Computed values

According to DFT (PBEsol), B2 CoAl in Pm-3m has an E_f of -0.61 eV/atom. Measurements on it find a formation enthalpy of -110 kJ/mol, or -0.56 eV/atom (thermochemical measurement). According to DFT (PBE), the point defect Nb(Zr) (site 1 of 2) in Zr2TiSiO8 in I-4m2 (1 in 6) (remark: doubtful) has a total magnetic moment per cell of 0.999 μB. At the DFT (PBE) level, the point defect Sn(Pt)[0] in fluorite-type PtSn2 in Fm-3m (24-atom cell) (remark: doubtful) shows a density of states within about 0.4 eV of the Fermi energy of 0.486 states/eV per atom. At the DFT (PBE) level, CrTaO4 in I41md shows a maximum local spin moment of 2.982 μB. According to DFT (PBE), the point defect V(Ge)[0] (site 2 of 5) in ordered Ge0.3125Si0.6875 in Pm (32-atom cell, Ge-rich) has a ΔEf of 2.48 eV. At the DFT (PBE) level, a (11-20) slab of ordered ZnS0.6Se0.4 in R3m (7.9 Å film) shows a calculated bandgap energy of 2.30 eV. According to WC, a (11-20) slab of ordered GaAs0.8Sb0.2 in R3m (8.1 Å film) has a calculated bandgap energy of 0.91 eV. At the DFT (PBEsol) level, F substituting for O in IrO2 in P42/mnm (1 in 16) shows a substitutional energy of 0.57 eV. According to MACE-MPA-0 (machine-learned potential), InAl2GaO6 in R3 has a C44 of 89.42 GPa, a highest Γ-point phonon frequency of the simulation cell of 671.5 cm⁻¹, a ΔE_mix vs. R3 InGa3O6 and R3 InAl3O6 of 0.558 meV/atom, an isotropic Poisson ratio (VRH) of 0.281, a polycrystalline P-wave velocity of 7.618 km/s and a speed of sound (shear waves, polycrystal) of 4.203 km/s. According to DFT (PBEsol), ordered ZnS0.5Te0.5 in P3m1 has a C44 of 21.93 GPa. According to r2SCAN meta-GGA, a (11-20) slab of ZrTi2 in P-6m2 (7.0 Å film) has a density of states within about 0.2 eV of the Fermi energy of 1.761 states/eV per atom. According to DFT-LDA, a (110) slab of FeCoNi2 in Pmmm (6.0 Å film) (remark: doubtful: it includes the strain energy of another functional's geometry) has a surface energy γ of 3.00 J/m2. According to r2SCAN meta-GGA, Mg substituting for Zn (site 1 of 2) in CdZn2In2O6 in R3m (1 in 8) has a substitutional energy of -2.62 eV. According to SevenNet-l3i5+D3(BJ) (machine-learned potential), a 2D sheet of 4H-SnS2 (2 layers) has a cleaving energy of 0.33 J/m2. According to DFT (PBE), a (11-20) slab of ScGaO3 in R3c (7.8 Å film) has a valence band maximum below the vacuum level of 6.78 eV. According to DFT (PBE), the point defect V(B)[0] in LiBGeO4 in I-4 (35-atom cell) has a total magnetic moment per cell of 2.999 μB and a maximum local spin moment of 0.541 μB. At the MEAM (force field) level, Ni2MnFe in P4/mmm (remark: doubtful: it relaxed to a cell whose proportions differ from the given one's by over 8%) shows a bulk elastic modulus of 170 GPa. According to SevenNet-l3i5 (machine-learned potential), a (010) slab of CoFe in Cmmm (8.0 Å film) has a surface energy γ of 2.54 J/m2. According to PET-OMAD-S (machine-learned potential), a (001) slab of ordered Hf0.5Ti0.5Si2 in P2/c (6.3 Å film) has a surface energy γ of 2.28 J/m2. According to DFT-LDA, C15 ScAl2 in Fd-3m has a density of states within about 0.4 eV of the Fermi energy of 0.554 states/eV per atom. At the HSE06@PBE level, a 2D sheet of In3Se2S in Cm (2 layers) shows a calculated bandgap energy of 1.82 eV. At the DFT (PBEsol) level, ordered Zr0.25Hf0.75N in C2/m shows a density of states within about 0.4 eV of the Fermi energy of 0.303 states/eV per atom. At the DFT (PBEsol) level, a (110) slab of LuReNiAl in F-43m (8.9 Å film) shows a vacuum work function of 3.25 eV. According to DFT (PBEsol), a (111) slab of cubic Ag2O (10.9 Å film) has a surface energy γ of 0.60 J/m2.